{"formula": "rhombohedral KNbO3", "sg": "R3m", "xc": "DFT (LDA)", "mean atomic volume [Å³/atom]": 12, "experiment": "KNbO3 (P4mm): volume = 12.98 Å³/atom (diffraction)"}
{"formula": "wurtzite ZnSe", "xc": "PET-OMAD-S (machine-learned potential)", "remark": "without LO-TO splitting", "ω_max(Γ) [cm-1]": 213, "experiment": "ZnSe (zinc blende, F-43m): highest zone-centre phonon = 205 cm⁻¹ (powder, 300 K, Raman scattering)"}
{"formula": "ordered BaSe0.8Te0.2", "sg": "Immm", "xc": "DFT-PBEsol", "ΔHf [eV/atom]": -2.0}
{"formula": "SnHf2SSe5", "sg": "P3m1", "xc": "DFT (r2SCAN)", "theoretical VBM–CBM gap [eV]": 0.7}
{"formula": "Au8WTa", "sg": "Cmmm", "xc": "DFT-PBEsol", "elastic-constant Debye temperature TD [K]": 210.1}
{"formula": "InFrO2", "sg": "I-42d", "xc": "DFT (r2SCAN)", "average electron effective mass [m0]": 0.28}
{"formula": "RbMgZnBO3Br2", "sg": "R3", "xc": "mBEEF", "mh* (harmonic average over directions) [m0]": 3.158}
{"formula": "OsBaO3", "sg": "Pm-3m", "xc": "hybrid DFT (HSE06)", "electronic DOS in a window of about ±0.2 eV centered on the Fermi energy [states/eV per atom]": 0.663}